First-principles data

At the DFT (PBE) level, CaCuTiO₄ [#107] (remark: doubtful) shows a D(E) averaged from about 0.2 eV below to about 0.2 eV above EF of 0.087 states/eV per atom. At the DFT (PBE) level, Ag₂CdSn [#156] (under biaxial strain of +1.5% in the (101̄0) plane) shows a D(E) averaged from about 0.2 eV below to about 0.2 eV above EF of 0.342 states/eV per atom, an average Fermi velocity of 9.431 10⁵ m/s and an average in-plane normal stress (+ tensile, − compressive) of 0.043 GPa. According to DFT (PBE), Pt2Ni2SiGe3 [Pm] (-1.5% biaxial strain in the (001) plane) has a D(E) averaged from about 0.2 eV below to about 0.2 eV above EF of 0.376 states/eV per atom, a ΔE vs. the undeformed cell of 4.661 meV per atom and an average in-plane normal stress (+ tensile, − compressive) of -3.322 GPa. According to DFT (PBE), CoCu [#187] (under biaxial strain of +1.6% in the (101̄0) plane) has a D(E) averaged from about 0.2 eV below to about 0.2 eV above EF of 0.967 states/eV per atom, an average Fermi velocity of 3.324 10⁵ m/s, a DOS spin polarization near EF of -65.37 %, a largest atomic spin magnetic moment of 1.634 Bohr magnetons, a ΔE vs. the undeformed cell of 4.795 meV per atom and an average in-plane normal stress (+ tensile, − compressive) of 4.246 GPa. At the DFT (PBEsol) level, L10 FeNi [P4/mmm] (+1% biaxial strain in the (001) plane) shows a lowest q = 0 optical phonon frequency ν_opt (minus sign if imaginary) of 212.8 cm-1. According to vdW-DF2, Ni₁₁Ge₂Te₄ [#99] (8 GPa) has a D(E) averaged from about 0.4 eV below to about 0.4 eV above EF of 0.659 states/eV per atom. At the PBE+D3(BJ) level, NbS2Cl2 [C2/m] (-2.4% uniaxial strain along [100]) (remark: doubtful) shows a hole effective mass (harmonic mean over directions) of 2.186 mₑ. At the DFT-LDA level, rubidium fluorosulfite [#11] shows a hole effective mass (harmonic mean over directions) of 3.679 mₑ. According to WC, TiCu [#187] (-2.4% biaxial strain parallel to (0001), zero out-of-plane strain) has a D(E) averaged from about 0.2 eV below to about 0.2 eV above EF of 0.952 states/eV per atom and an average Fermi velocity of 3.207 10⁵ m/s. According to PET-OMat-S (machine-learned potential), TaMoO4 [P-421m] (remark: doubtful: it relaxed to a cell whose proportions differ from the given one's by over 8%; without LO-TO splitting) has a highest Γ-point phonon frequency of 803 cm-1. At the SevenNet-l3i5 (machine-learned potential) level, iron monosilicide [#198] (with the lattice vectors of RuSi) shows a G_Hill of 41.75 GPa, a VRH Young's modulus of 89.56 GPa, an elastic tensor component C11 of 66.18 GPa, an elastic tensor component C12 of 19.30 GPa, an elastic tensor component C44 of 61.41 GPa and a Poisson's ratio (Voigt–Reuss–Hill average) of 0.073. Measurements on unstrained FeSi (P213) find a shear modulus of 116.5 GPa (ultrasonic interferometry with synchrotron X-rays), a Young's modulus of 310 GPa, a C11 of 346.3 GPa (single crystal, 6.5 K, ultrasonic pulse-echo), a C12 of 112.9 GPa (single crystal, 292.8 K, ultrasonic pulse-echo) and a C44 of 125.2 GPa (single crystal, 300 K). At the AM05 level, VNbC₂ [#187] (under biaxial strain of -1.5% in the (0001) plane) shows a D(E) averaged from about 0.2 eV below to about 0.2 eV above EF of 0.900 states/eV per atom, an average Fermi velocity of 2.774 10⁵ m/s, a DOS spin polarization near EF of -1.15 % and a largest atomic spin magnetic moment of 0.302 Bohr magnetons.